Simulation summary

## F$_{12}$MnSb$_2$, two-dimensional crystal
r2SCAN+rVV10 results
largest spin moment on one atom: 4.254 μB

## Co2PdNiAs2 (space group P-62m)
PBE results
remark: doubtful
density of states within about 0.4 eV of the Fermi level: 0.710 states/eV per atom

## MgSSeZn (space group R3m, #160), on the lattice of MgCdSSe
HSE06 results
calculated smallest direct gap: 1.953 eV

## BaCuGdSe$_3$ (space group Cmcm, #63)
PBE+U results
largest spin moment on one atom: 6.870 μB

## AgLaNb2O7 (space group I-4m2), at 2.5 GPa
B3LYP results
calculated band gap: 2.52 eV

## BaCd$_2$Sb$_2$ (space group P$\bar{3}$m1, #164)
PBEsol results
density of states within about 0.2 eV of the Fermi level: 0.040 states/eV per atom
shear modulus (Hill average): 16.20 GPa
Young's modulus (Hill average): 43.03 GPa
elastic constant C11: 78.74 GPa
elastic constant C12: 26.97 GPa
elastic constant C13: 25.37 GPa

## beta-NiZn (space group Pm-3m), -1.2% uniaxial strain along [001]
MACE-MPA-0 (machine-learned potential) results
volume: 12.1 Å³/atom
measured: unstrained NiZn (Pm-3m): volume = 12.30 Å³/atom (diffraction)

## CuPt-ordered In$_{0.5}$Ga$_{0.5}$As (space group R3m, #160), +1.6% biaxial strain in the (0001) plane
PBEsol results
energy relative to the unstrained cell: 4.808 meV/atom
mean in-plane stress, positive in tension: 1.939 GPa

## HfO$_6$SnSr$_2$ (space group P4/mmm, #123)
PBEsol results
remark: doubtful
calculated smallest direct gap: 3.015 eV

## Bi$_3$In$_4$Sb (space group Amm2, #38), -1.6% uniaxial strain along [010]
PBEsol results
volume: 28.8 Å³/atom

## As$_2$In$_5$PSb$_2$ (space group Cm, #8), -1.2% biaxial strain in the (010) plane
PBEsol results
volume: 29.6 Å³/atom

## CoCu (space group P$\bar{6}$m2, #187)
PBEsol results
remark: doubtful: it includes the strain energy of another functional's geometry
formation energy: 0.18 eV/atom

## InGaZnO4 (space group R3m), +1.6% uniaxial strain along [11-20]
PBE results
lattice constant a: 3.358 Å
lattice constant c: 26.03 Å
density: 6.085 g/cm³
mean distance to the nearest neighbour: 2.010 Å
shortest distance from In to its first shell of neighbours: 2.207 Å
longest distance from In to its first shell of neighbours: 2.234 Å
measured: InGaZnO4 (R-3m): density = 6.1 g/cm³ (single crystal, epitaxial film, X-ray reflectivity)

## Co$_2$Ge$_2$Th (space group P4/nmm, #129), spins alternating (110) planes
LDA results
volume: 15.6 Å³/atom

## Au$_3$CuSn$_4$ (space group Pmma, #51), +1% uniaxial strain along [001]
r2SCAN results
density of states within about 0.4 eV of the Fermi level: 0.344 states/eV per atom

## AgW$_4$ (space group Fmmm, #69), -1.2% biaxial strain in the (001) plane
EAM (force field) results
energy relative to the unstrained cell: 7.238 meV/atom
mean in-plane stress, positive in tension: -5.980 GPa